We ran SevenNet-l3i5 (machine-learned potential) on BaAg2Br8 (space group I422) (remark: without LO-TO splitting) and found that its highest Γ-point phonon frequency is 209 1/cm.
We ran GGA-PBEsol on orthorhombic perovskite BaTiO<sub>3</sub> ([100]–[001] shear strain: +3.38%) (remark: without LO-TO splitting) and found that its highest Γ-point phonon frequency is 535 1/cm. Measurements on unstrained BaTiO3 (Amm2) find a highest zone-centre phonon of 532 cm⁻¹ (Raman scattering).
When Ca<sub>2</sub>PtAu<sub>3</sub> (space group R-3m) is calculated with PET-OMat-S (machine-learned potential) (remark: without LO-TO splitting), the highest Γ-point phonon frequency is 192 1/cm.
We ran PET-MAD-S 1.6 (machine-learned potential) on NaLiSn2I6 (space group R3) (remark: without LO-TO splitting) and found that its highest Γ-point phonon frequency is 172 1/cm.
We ran SevenNet-0 (machine-learned potential) on cubic perovskite SrFeO<sub>3</sub> (space group Pm-3m) ((110) biaxial strain, ε = +1.5%) (remark: without LO-TO splitting) and found that its highest Γ-point phonon frequency is 467 1/cm. In the lab, unstrained SrFeO3 (cubic perovskite, Pm-3m) shows a highest zone-centre phonon of 559 cm⁻¹ (300 K, far-infrared ellipsometry).
We ran SevenNet-0 (machine-learned potential) on HfMoGe (space group Pnma) (ε<sub>biax</sub> = +1% in the (010) plane, all other strains zero) (remark: without LO-TO splitting) and found that its highest Γ-point phonon frequency is 228 1/cm.
We ran CHGNet 0.3.0 (machine-learned potential) on CdHg<sub>5</sub>Te<sub>6</sub> (space group P3m1) (-0.8% [0001] uniaxial strain) (remark: without LO-TO splitting) and found that its highest Γ-point phonon frequency is 115 1/cm.
We ran MACE-MPA-0 (machine-learned potential) on Mg<sub>2</sub>PdH<sub>4</sub> (space group I4/mmm) (remark: without LO-TO splitting) and found that its highest Γ-point phonon frequency is 1913 1/cm.
We ran r²SCAN on TiIrPtFe (space group Pmmm) (remark: doubtful; without LO-TO splitting) and found that its highest Γ-point phonon frequency is 250 1/cm.
We ran GGA-PBEsol on LaTeI (space group P4/nmm) (remark: without LO-TO splitting) and found that its highest Γ-point phonon frequency is 148 1/cm.
We ran LDA on InGaTe (space group P3m1) (remark: without LO-TO splitting) and found that its highest Γ-point phonon frequency is 139 1/cm.
We ran MACE-MPA-0 (machine-learned potential) on Ni2Ru3 (space group R-3m) (on the lattice of Ni2Cu3) (remark: without LO-TO splitting) and found that its highest Γ-point phonon frequency is 318 1/cm.